DFT results

r2SCAN predicts that Fe<sub>4</sub>Pt<sub>5</sub>Ni (No. 123) has a computed VBM–CBM gap of 0.0 eV.
HISS predicts that BaZn<sub>2</sub>InSn(100) (No. 129) (7.0 Å thick film) has a computed VBM–CBM gap of 0.0 eV.
HSE06+D3(BJ) gives aluminum monoselenide (No. 8) a computed VBM–CBM gap of 1.9 eV.
HSE06 gives K2NiF4-type Sr<sub>2</sub>VO<sub>4</sub>(100) (3.8 Å thick film) (remark: doubtful) a computed VBM–CBM gap of 1.6 eV. Measurements on Sr2VO4 (I4/mmm) find a band gap of 0.2 eV (film, optical conductivity).
LDA predicts that Fe<sub>3</sub>Ni<sub>2</sub>(100) (No. 53) (8.0 Å thick film) has a computed VBM–CBM gap of 0.0 eV.
HISS gives CaY<sub>2</sub>Ru(110) (No. 123) (9.6 Å thick film) a computed VBM–CBM gap of 0.0 eV.
r²SCAN+SOC gives Zr<sub>2</sub>TiRh<sub>3</sub> (No. 71) a computed VBM–CBM gap of 0.0 eV.
mBEEF predicts that Pd<sub>3</sub>Au<sub>2</sub>SnAs<sub>2</sub> (No. 8) has a computed VBM–CBM gap of 0.0 eV.
HSE12s+SOC gives the (10-10) surface of HfZr2 (P6/mmm) (8.6 Å film) a computed VBM–CBM gap of 0.0 eV. As measured, bulk HfZr2 (phase not stated) has a band gap of 0 eV (a metal, no gap).
r²SCAN+rVV10 predicts that a two-dimensional (2D) nanosheet of MnPt<sub>2</sub>Se<sub>6</sub> (No. 12) (thickness of 2 layers) has a computed VBM–CBM gap of 0.4 eV.
HSE06 gives a (100) surface slab of LaAuGaAl<sub>2</sub> (~9 Å thick ({100} of the parent tetragonal lattice), outermost Al replaced by In) a computed VBM–CBM gap of 0.0 eV.
r2SCAN predicts that the (110) surface of Sc2CrF8 (C2/m) (15.3 Å film) has a computed VBM–CBM gap of 1.2 eV.